Computed values

ScNiAl (space group P$\bar{6}$2m) was studied in optPBE-vdW, where its DOS near E$_{F}$ (about ±0.2 eV) equals 0.830 states/eV per atom. InGa$_{2}$AlN$_{2}$P$_{2}$ (space group Pm) was studied in r²SCAN (remark: without LO-TO splitting), where its highest Γ-point phonon frequency equals 526 cm^-1. GeSi$_{4}$ (space group C2/m) was studied in r²SCAN (remark: without LO-TO splitting), where its highest Γ-point phonon frequency equals 505 cm^-1. Within GGA-PBEsol, Sr$_{6}$ZrSe$_{8}$ (space group Fm$\bar{3}$m) is found to have an enthalpy of formation of -1.91 eV atom⁻¹. Within LDA, Ca$_{2}$BiTaO$_{6}$ (space group R$\bar{3}$) (remark: doubtful: it includes the strain energy of another functional's geometry) is found to have an enthalpy of formation of -2.86 eV atom⁻¹. Sn$_{3}$GeO$_{8}$ (space group P$\bar{4}$m2) was studied in GGA-PBEsol (remark: without LO-TO splitting), where its highest Γ-point phonon frequency equals 761 cm^-1. WMo6 (space group R-3m) was studied in PET-OMat-S (machine-learned potential), where its enthalpy of formation equals 0.00 eV atom⁻¹. Within SevenNet-0 (machine-learned potential), CaMg$_{2}$P$_{2}$O$_{8}$ (space group R$\bar{3}$) (remark: without LO-TO splitting) is found to have a highest Γ-point phonon frequency of 1135 cm^-1. Within r²SCAN, Hf2ZrAlC4 (space group Pmmm) is found to have an atomic volume of 12.1 Å³/atom. Fr2AgGaF6 (space group Fm-3m, cubic) was studied in GGA-PBEsol, where its ε$_{s}$ equals 9.6. Within r²SCAN, Zr$_{2}$CN$_{4}$ (space group P$\bar{3}$m1) is found to have an enthalpy of formation of -1.35 eV atom⁻¹. In experiments on AuCu3 (Pm-3m), the formation enthalpy is -29 kJ/mol (320 K). auricupride (AuCu$_{3}$) was studied in RPA@PBEsol (remark: doubtful: it includes the strain energy of another functional's geometry), where its enthalpy of formation equals -0.07 eV atom⁻¹. Zr3NiO (space group Cmcm) (+1% biaxial strain in the (001) plane) was studied in MACE-MPA-0 (machine-learned potential), where its energy difference ΔE with respect to the unstrained lattice equals 1.897 meV atom⁻¹ and its direction-averaged in-plane stress σ$_{ip}$ (positive for tension) equals 1.834 GPa. Within HSE, MgHgO2 (space group R-3m) (+1% uniaxial strain along [1-100]) is found to have an atomic volume of 13.6 Å³/atom. As measured, unstrained MgZn5 (phase not stated) has a band gap of 0 eV (metallic, no gap). MgZn5 (space group P-6m2) (on the lattice of MgAl5) was studied in HSE, where its calculated band-gap energy equals 0.00 eV. Cd$_{4}$Zn$_{3}$S$_{7}$ (space group R3m) was studied in PET-OMat-S (machine-learned potential), where its atomic volume equals 23.5 Å³/atom. Within PET-OMAD-S (machine-learned potential), Ca3MgO (space group Pm-3m) is found to have an atomic volume of 23.6 Å³/atom. Cd$_{4}$Se$_{3}$Te (space group Cmmm) was studied in r²SCAN, where its atomic volume equals 24.3 Å³/atom. Within r²SCAN, Cu2ZnSnSe2S2 (space group Fmm2) (1 + 1 superlattice) is found to have an enthalpy of formation of -0.52 eV atom⁻¹. CaNi2Sn2O7 (space group I4/mmm) was studied in PBEsol+SOC (remark: not the ground state), where its calculated band-gap energy equals 0.00 eV. Within GGA-PBEsol, Y$_{2}$FeZnC (space group P4/mmm) is found to have an a-axis length of 4.898 Å, a unit-cell parameter c of 3.622 Å, a ρ of 5.944 g/cm^3, a mean nearest-neighbour distance of 2.313 Å and an average nearest-neighbor distance around Fe (CN = 2) of 1.811 Å. Experimentally, LaSeF (P4/nmm) has a band gap of 2.2 eV. Within GGA-PBEsol, PbFCl-type LaSeF (space group P4/nmm) is found to have a calculated min. direct gap of 1.026 eV. Pt$_{5}$Au (space group P4/mmm) was studied in r²SCAN+rVV10, where its DOS near E$_{F}$ (about ±0.2 eV) equals 1.402 states/eV per atom. Au$_{2}$ZnSiS$_{4}$ (space group Pmn2$_{1}$) was studied in LDA+U, where its calculated band-gap energy equals 1.35 eV. Experimentally, Ba3SrTa2O9 (P63/mmc) has a volume of 16.34 Å³/atom (diffraction). Ba$_{3}$SrTa$_{2}$O$_{9}$ (space group P$\bar{3}$m1) was studied in MACE-MPA-0 (machine-learned potential), where its atomic volume equals 16.1 Å³/atom. Cu$_{2}$MnSiSe$_{4}$ (space group I$\bar{4}$2m) (under biaxial strain of +1.6% in the (001) plane) was studied in PBEsol+SOC, where its net magnetization equals 0.62 μB/atom. ordered GeS0.5Se0.5Te (space group C2, #5) was studied in rev-vdW-DF2, where its calculated min. direct gap equals 0.522 eV. Within r²SCAN+rVV10, Sr$_{2}$MnSnO$_{6}$ (space group I4/m) (under biaxial strain of -1.2% in the (001) plane) is found to have a calculated band-gap energy of 1.49 eV. Mn2AlSi (space group Immm) was studied in HSE (remark: doubtful: it relaxed to a cell whose proportions differ from the given one's by over 8%), where its calculated band-gap energy equals 0.00 eV. Within HSE06+D3(BJ), AuF2 (space group Cmce) (+1% uniaxial strain along [001]) (remark: without LO-TO splitting) is found to have a highest Γ-point phonon frequency of 512 cm^-1. Within r²SCAN, Fe$_{2}$AlB$_{2}$ MAB phase is found to have a minimum optical phonon frequency ω$_{min}$ at the Γ point (imaginary modes negative) of 219.2 cm^-1. Within rev-vdW-DF2, Pb$_{5}$SnTe$_{6}$ (space group C2/m) (remark: doubtful) is found to have an average electron effective mass of 0.13 m0.